Cd₂SeTe₃Zn₂ in No. 156 by MACE-MPA-0 (machine-learned potential) → elastic stiffness coefficient c44 12.93 GPa, ν_VRH 0.331, isotropic aggregate VP 3.365 km s⁻¹, vt (polycrystal) 1.692 km s⁻¹, Debye temperature ΘD from the average sound velocity 178.6 K
Al₂LiNbO₆ in No. 146 by DFT-HSE06 → calculated band gap 5.28 eV
AsLiMn in No. 129, same cell size and shape as CrMnAs by DFT-PBEsol → DOS near EF (about ±0.2 eV) 0.560 states/eV per atom, spin polarisation near the Fermi level -35.48 %, largest on-site spin moment 2.740 μB, magnetocrystalline anisotropy K per atom (K > 0 for an easy axis) -0.177 meV per atom, Ku -2.174 MJ/m³, orbital magnetic moment of the most magnetic element 0.024 μB; vs experiment: unstrained AsLiMn (tetragonal, antiferromagnetic, P4/nmm): ordered moment 3.72 μB (for Mn, 1.6 K, neutron powder diffraction)
N₂OTaY in No. 69, same cell size and shape as LaTaN₂O by DD-RSH-CAM → calculated band gap 1.77 eV; vs experiment: unstrained N2OTaY (alloy, Pnma): band gap 2.1 eV (diffuse reflectance)
CPb₂Sn in No. 40 by DFT-r2SCAN → mean atomic volume 26.2 Å^3/atom
Cd₇HgS₇Se in No. 160, under uniaxial strain of +2% in the [0001] direction by Stillinger-Weber (force field) → E_strain 3.222 meV per atom, applied uniaxial stress (σ > 0 for tension) 2.054 GPa
NbVRu4Zn2 in P4/mmm, -0.5% uniaxial strain along [110] by DFT-r2SCAN → mean atomic volume 14.0 Å^3/atom
Ca₂Rh in No. 139 by HISS → DOS near EF (about ±0.2 eV) 0.375 states/eV per atom, energy relative to the Fm-3m phase -112.4 meV per atom
CdZn6Se7 in R3m by DFT-r2SCAN → mean atomic volume 23.5 Å^3/atom
TaCo4Cu in F-43m by TM (remark: doubtful) → net magnetization 0.50 μB per atom
PtSSe in P3m1, at 6 GPa by r²SCAN+D3(BJ) → a-axis lattice constant 3.629 Å, lattice parameter c 18.42 Å, calculated density 9.675 g/cm³, average nearest-neighbour interatomic distance 2.429 Å, min. Se–1NN distance 2.466 Å, d_max from Se to its first coordination shell 2.475 Å
Al₂FeLaO₆ in No. 123 by DFT-HSE06 (remark: not the ground state) → largest on-site spin moment 4.104 μB
AgAuS₂ in No. 12, under biaxial strain of +0.75% in the (010) plane by r²SCAN+D3(BJ) → optical reflectivity at a wavelength of 589 nm 42.69 %, real part of the complex refractive index at 589 nm 2.971, absorption index k at 589 nm 2.228, real part of the complex refractive index at 193 nm 1.918, absorption index k at 193 nm 2.059
HfKO₆TiY in No. 216 by TASK (remark: doubtful) → harmonic average of the effective mass of holes over crystal directions 1.255 mₑ
CNb in No. 194 by DFT-HSE06 → bulk modulus 329 GPa; vs experiment: CNb (Fm-3m): bulk modulus 307 GPa (initial value from lattice parameter compression, shock-based marker pressure scale, high-pressure X-ray diffraction)
Br₂CoH₄O₂ in No. 12 by DFT-HSE06 → largest on-site spin moment 2.675 μB